DFT results

DFT-PBE gives MgSrH4 [Cmc2_1, no. 36] (at 2 GPa) a lattice parameter a of 3.931 Å, a cell parameter along the b axis of 13.27 Å, a c-axis length of 5.498 Å, a ρ of 2.686 g/cc, a ⟨dNN⟩ of 1.984 Å and a shortest Sr nearest-neighbour distance of 2.396 Å. As measured, MgSrH4 (Cmc21) has a = 3.966, b = 13.685, c = 5.575 Å (295 K, neutron powder diffraction, on the paper's own axes).
PBE+U gives LN-type TiZnO3 an atomic volume of 11 Å3/atom.